First-principles data

Crystal, Space group, Case, Method, Remark, Result, lab value
ordered In₀.₄Al₀.₆P₀.₂As₀.₈, Imm2, "(001) biaxial strain, ε = +1%", GGA-PBEsol, -, lowest optical phonon frequency at Γ (imaginary shown as negative) 48.25 1/cm, -
Co₃B₂, P4/mbm, at 6 GPa, PBEsol+DMFT, -, highest long-lived on-site d-electron moment in the paramagnetic (PM) phase 0.293 μB; largest instantaneous d-shell magnetic moment 1.446 μB; quasiparticle mass renormalisation 1.510, -
sulvanite-type Cu₃VSe₄, -, relaxed from Cmm2, r²SCAN, -, calculated density 5.313 g/cm^3; nearest-neighbor distance averaged over all atoms 2.366 Å; unit cell dimension a 5.585 Å; minimum Cu–neighbor distance d_min 2.396 Å, a = 5.564 Å (X-ray diffraction)
SrPbHf₂O₆, P4/mmm, -, PBE0@PBE, -, calculated band gap 5.39 eV, -
Mn₂CoPb, F4̄3m, -, rev-vdW-DF2+SOC, -, magnetic moment 2.02 Bohr magnetons per atom, -
Cu₄PbSiS₄Se₂, Cm, "(001) in-plane biaxial strain of -3.6%, no out-of-plane cell relaxation", HSE, doubtful, calculated band gap 0.22 eV, -
LuZrSi₂, Amm2, -, HSEsol, -, average volume per atom 18.2 Å³/atom, -
La₃TaS₇, Cmcm, "(001) biaxial strain, ε = +2%", M06-2X, -, calculated band gap 4.42 eV, -